Computed values

IrNiCr₂ (Pmm2, orthorhombic) by DFT-r2SCAN => volume 12.8 Å³ per atom
RbSnVCl6 (P312) by r²SCAN+U+rVV10 => volume 30.9 Å³ per atom
AuCu₄La₂Ge₃ (P4̄m2, tetragonal) by DFT-r2SCAN => volume 18.4 Å³ per atom
Pd4Zn3 (R-3) by DFT-r2SCAN => volume 14.1 Å³ per atom
ThCo2GeC (Cmcm) by DFT-r2SCAN => volume 14.6 Å³ per atom
InAg₃Ba₃ (Cmcm, orthorhombic) by DFT-r2SCAN => volume 33.0 Å³ per atom
Ga₂Zn₃Ca₃ (Cmcm, orthorhombic) by DFT-r2SCAN => volume 22.1 Å³ per atom
Na₃K₅Br₈ (R3̄m, rhombohedral) by r²SCAN+rVV10 => volume 31.4 Å³ per atom
Ru₅Sc₆Ge (Immm, orthorhombic) by DFT-r2SCAN => volume 16.6 Å³ per atom
NaCuTe2Se4 (I-42m) by r²SCAN+rVV10 => volume 26.2 Å³ per atom
AlTh₂ (I4/mcm, tetragonal) by DFT-r2SCAN => volume 28.2 Å³ per atom
Pd₅La₃ (Cmcm, orthorhombic) by DFT-r2SCAN => volume 22.1 Å³ per atom
Cs₂S (P6₃/mmc, hexagonal) by r²SCAN+rVV10 => volume 36.9 Å³ per atom [lab value: Cs2S (Pnma): volume = 39.93 Å³/atom (diffraction)]
Rh2Pd2SbAs (P4mm) by DFT-r2SCAN => volume 16.6 Å³ per atom
Nb₃La₂O₈S₂ (Pnnm, orthorhombic) by DFT-r2SCAN => volume 15.0 Å³ per atom
Sr2Pt3ZnGa4 (P-4m2) by DFT-r2SCAN => volume 19.9 Å³ per atom